Computed values

zinc-blende indium(III) arsenide (F-43m), -3% biaxial strain in the (001) plane by MACE-MPA-0 (machine-learned potential) (remark: without LO-TO splitting) => ω_max(Γ) 216 cm^-1 [measured: unstrained InAs (F-43m): highest zone-centre phonon = 216.3 cm⁻¹ (Raman line scan)]
scandium orthotantalate (I-4m2) by MACE-MPA-0 (machine-learned potential) (remark: without LO-TO splitting) => ω_max(Γ) 643 cm^-1
w-indium(III) nitride by PBE (remark: without LO-TO splitting) => ω_max(Γ) 540 cm^-1 [measured: InN (F-43m): highest zone-centre phonon = 457 cm⁻¹ (film, Raman scattering)]
rock-salt lanthanum monoarsenide, -3% biaxial strain in the (001) plane by MACE-MPA-0 (machine-learned potential) (remark: without LO-TO splitting) => ω_max(Γ) 157 cm^-1
wurtzite AlN (P63mc) by LDA (remark: without LO-TO splitting) => ω_max(Γ) 730 cm^-1 [measured: AlN (F-43m): highest zone-centre phonon = 646 cm⁻¹ (film, infrared spectroscopic ellipsometry)]
CaMg7Si4 (P-43m) by PET-OMAD-S+D3(BJ) (machine-learned potential) (remark: without LO-TO splitting) => ω_max(Γ) 340 cm^-1
rutile germanium oxide (P42/mnm), at 9 GPa by TPSS (remark: without LO-TO splitting) => ω_max(Γ) 870 cm^-1 [measured: GeO2 (rutile, P42/mnm) at ambient pressure: highest zone-centre phonon = 870 cm⁻¹ (B2g Raman)]
NbOTe (Cmmm) by PET-OMat-S (machine-learned potential) (remark: without LO-TO splitting) => ω_max(Γ) 480 cm^-1